First-principles data

* βII-Li₂FeSiO₄: r2SCAN meta-GGA atomic volume 10 Å³ per atom; vs experimental value: volume 10.44 Å³/atom (diffraction)
* O3-NaTiO₂: r2SCAN meta-GGA atomic volume 11 Å³ per atom